First-principles data

In the lab, NiTa2O6 (P42/mnm) shows a volume of 11.33 Å³/atom (diffraction). With MACE-MPA-0 (machine-learned potential), we obtain for NiTa2O6 (space group P42/mnm) an atomic volume of 12 Å3/atom.

Calculations on SnAg5 (space group R32) (biaxially strained by +2.4% in the (10-10) plane) with PET-OMAD-S (machine-learned potential) yield an atomic volume of 18 Å3/atom.

With r²SCAN, we obtain for Ta3Cr (space group P4/mmm) (+1% biaxial strain in the (100) plane) an atomic volume of 17 Å3/atom.

Calculations on Pb2Na2S3 (space group C2/m) (-0.75% axial strain in the [001] direction) with r2SCAN+rVV10+SOC yield an atomic volume of 28 Å3/atom.

When unstrained ZrGeO4 (I41/a) is measured, the volume is 10.41 Å³/atom (diffraction). With HSE06, we obtain for ZrGeO4 (space group Cmmm) (+0.75% biaxial strain in the (001) plane) an atomic volume of 11 Å3/atom.

Measurements on ZnS (F-43m) find a volume of 19.84 Å³/atom (diffraction). Calculations on zinc-blende ZnS (space group F-43m) with Stillinger-Weber (force field) yield an atomic volume of 20 Å3/atom.

Experimentally, unstrained Pd3Ta (I4/mmm) has a volume of 15.01 Å³/atom (diffraction). With revTPSS, we obtain for D022 Pd3Ta (biaxially strained by +1.5% in the (001) plane) an atomic volume of 15 Å3/atom.

With PET-OMAD-S (machine-learned potential), we obtain for CGe12Si3 (space group P3m1) an atomic volume of 21 Å3/atom.

With r²SCAN, we obtain for Fe2MnCrZr2 (space group C2/m) (remark: doubtful) an atomic volume of 16 Å3/atom.

With r2SCAN+SOC, we obtain for ordered CuGa0.5Al0.5 (space group C2/m) an atomic volume of 13 Å3/atom.

With PBEsol+D3(BJ), we obtain for SOI2 (space group P21/m) an atomic volume of 26 Å3/atom.

With LDA, we obtain for PtHfTiSe6 (space group P312) an atomic volume of 22 Å3/atom.

Calculations on HgMg2SSe2 (space group P3m1) with SevenNet-0 (machine-learned potential) yield an atomic volume of 27 Å3/atom.

With r2SCAN+rVV10, we obtain for TaTi2CN2 (space group Imm2) an atomic volume of 10 Å3/atom.

With PBEsol, we obtain for ordered Ge0.125Si0.875 (space group Cm) (biaxially strained by -2.4% in the (001) plane) an atomic volume of 20 Å3/atom.

With PBEsol, we obtain for MgBa3Se4 (space group Pm-3m) an atomic volume of 32 Å3/atom.

With HSE12s, we obtain for L12 Al3Ti an atomic volume of 15 Å3/atom.

With PBEsol, we obtain for Y2Ba3S6 (space group I4/mmm) an atomic volume of 29 Å3/atom.

Calculations on InBa2PO6 (space group Fm-3m) (biaxially strained by +0.75% in the (001) plane) with HSE06 yield an atomic volume of 12 Å3/atom.

Calculations on Al4AgCuCo4 (space group Pm) with PBEsol yield an atomic volume of 13 Å3/atom.

Calculations on ScLu2S4 (space group Cm) with PBEsol yield an atomic volume of 21 Å3/atom.

Calculations on Cd3Be2Se5 (space group R3m) with HSE06 yield an atomic volume of 24 Å3/atom.

With PET-OMAD-S (machine-learned potential), we obtain for CuAlSnSe4 (space group I-4) (-2% biaxial strain in the (001) plane) an atomic volume of 24 Å3/atom.

Measurements on Ag2Te (P21/c) find a volume of 22.56 Å³/atom (297 K, diffraction). With PBEsol, we obtain for Ag2Te (space group P212121) an atomic volume of 22 Å3/atom.

Calculations on LaIrH6 (space group R-3m) (-1.2% biaxial strain in the (11-20) plane) with r²SCAN yield an atomic volume of 9 Å3/atom.

Calculations on GaCdPt2 (space group P4/mmm) with PBEsol yield an atomic volume of 16 Å3/atom.

With HSE06, we obtain for GaAlNb2Zr2 (space group Cmcm) an atomic volume of 19 Å3/atom.

With MS-B86bl, we obtain for Al4InSbAs4 (space group Imm2) an atomic volume of 26 Å3/atom.

With PBEsol, we obtain for In3MgBa2 (space group Cm) (under an applied pressure of 2 GPa) an atomic volume of 30 Å3/atom.

Calculations on MgCa2F6 (space group P-31m) with r²SCAN yield an atomic volume of 13 Å3/atom.

With HSE06, we obtain for ZrRhCo4 (space group F-43m) an atomic volume of 13 Å3/atom.

Experimentally, Cu4BaAs2 (R-3m) at ambient pressure has a volume of 18.09 Å³/atom (diffraction). Calculations on Cu4BaAs2 (space group Cmmm) (under an applied pressure of 15 GPa) with HSE06 yield an atomic volume of 16 Å3/atom.